InGaAsSb (space group Pmm2) by PET-MAD-S 1.6 (machine-learned potential) → volume 28.6 Å³ per atom
PtPdNi₂Si₄ (space group Pm), +2% equibiaxial strain in (001) by DFT-PBE → volume 14.1 Å³ per atom
Ge₂N₂O (space group Cmc2₁), +1.2% equibiaxial strain in (100) by DFT-PBE → volume 14.6 Å³ per atom [experiment: unstrained Ge2N2O (Cmc21): volume = 13.68 Å³/atom (diffraction)]
ordered In₀.₅Ga₀.₅Se (space group P3m1), +3% axial strain in the [112̄0] direction by PET-MAD-S 1.6+D3(BJ) (machine-learned potential) → volume 27.1 Å³ per atom
thortveitite-type Mg₂As₂O₇ by DFT-PBEsol → volume 12.1 Å³ per atom [experiment: volume = 11.77 Å³/atom (diffraction)]
LiBiO3 (space group R-3) by DFT-PBEsol → volume 12.5 Å³ per atom
ScInS2Se (space group P2/m) by DFT-PBEsol → volume 22.5 Å³ per atom
Nb₄CrN₅ (space group I4/mmm) by DFT-PBEsol (remark: not the ground state) → volume 10.2 Å³ per atom
beta-brass (CuZn) by DFT (r2SCAN) → volume 12.5 Å³ per atom [experiment: volume = 12.77 Å³/atom (diffraction)]
TaMoAs2I2 (space group Cm), -1% uniaxial strain along [010] by PBE+D3(BJ) → volume 22.2 Å³ per atom
CaIrO3-type MgGeO₃ by MACE-MPA-0 (machine-learned potential) → volume 9.4 Å³ per atom [experiment: MgGeO3 (C2/c): volume = 10.88 Å³/atom (293 K, diffraction)]
VIr₂NiSi₄ (space group P4/mmm) by PET-OMat-S (machine-learned potential) → volume 12.7 Å³ per atom
K₂SnTe₃ (space group Cmce), -1.5% equibiaxial strain in (010) by PET-OMAD-S (machine-learned potential) → volume 34.2 Å³ per atom [experiment: unstrained K2SnTe3 (Cmce): volume = 36.01 Å³/atom (170 K, diffraction)]
Fe (space group Fm-3m), +3% biaxial strain in the (110) plane by MACE-MPA-0 (machine-learned potential) → volume 11.2 Å³ per atom [experiment: unstrained Fe (Fm-3m): volume = 11.58 Å³/atom (diffraction)]
PtPdSnSi (space group Pmc2₁) by DFT-PBEsol → volume 17.2 Å³ per atom
GeSb₂Se₂Te₂ (space group R3m), +1% axial strain in the [112̄0] direction by rev-vdW-DF2 → volume 28.6 Å³ per atom
Rb2S3 (space group Cmc21) by DFT-PBE → volume 32.1 Å³ per atom [experiment: volume = 30.28 Å³/atom (diffraction)]
MnCoPdNi (space group Pmmm), -3% biaxial strain in the (100) plane by DFT-PBE → volume 12.4 Å³ per atom
Al₄GeO₈ (space group C2/m) by MACE-MPA-0 (machine-learned potential) → volume 10.2 Å³ per atom
K2SnGeI6 (space group Pm) by DFT-PBEsol → volume 41.1 Å³ per atom
ZrS₂ (space group P2₁/c) by DFT-PBEsol → volume 19.8 Å³ per atom
ordered Si₀.₅Ge₀.₂₅Sn₀.₂₅ (space group P3m1), +2% equibiaxial strain in (0001) by PW91 → volume 26.0 Å³ per atom
Ba3Bi2O6 (space group I4/mmm) by MACE-MPA-0 (machine-learned potential) → volume 20.0 Å³ per atom
B₂NSb (space group P6̄m2) by DFT (LDA) → volume 14.3 Å³ per atom